Computed values

Sn<sub>4</sub>SSe<sub>2</sub>Te [Pmm2, no. 25], +1% biaxial strain in the (001) plane by PBEsol -> lattice parameter a 4.251 Å, unit-cell edge length b 6.069 Å, lattice parameter c 8.426 Å, density 6.054 g cm⁻³, average nearest-neighbour interatomic distance 2.898 Å, minimum first-shell coordination distance d<sub>min</sub> of Sn 2.799 Å
MgBi<sub>2</sub>O<sub>5</sub> [Cmcm, no. 63] by PBEsol -> lattice parameter a 4.263 Å, unit-cell edge length b 10.74 Å, lattice parameter c 10.84 Å, density 6.994 g cm⁻³, average nearest-neighbour interatomic distance 2.131 Å
FeCo<sub>9</sub> [P-6m2, no. 187] by PBE -> lattice parameter a 2.490 Å, lattice parameter c 20.29 Å, density 8.939 g cm⁻³, average nearest-neighbour interatomic distance 2.470 Å, minimum first-shell coordination distance d<sub>min</sub> of Co 2.464 Å, longest center-to-vertex distance in the Co coordination polyhedron 2.549 Å
wurtzite InSb, -1% biaxial strain in the (0001) plane by PBEsol -> lattice parameter a 4.554 Å, lattice parameter c 7.609 Å, density 5.750 g cm⁻³, average nearest-neighbour interatomic distance 2.805 Å, minimum first-shell coordination distance d<sub>min</sub> of In 2.805 Å, longest center-to-vertex distance in the In coordination polyhedron 2.826 Å; vs experimental value: InSb (P63mc): a = 4.571, c = 7.522 Å (nanostructure, X-ray diffraction); unstrained InSb (zincblende, F-43m): density = 5.7751 g/cm³ (300 K)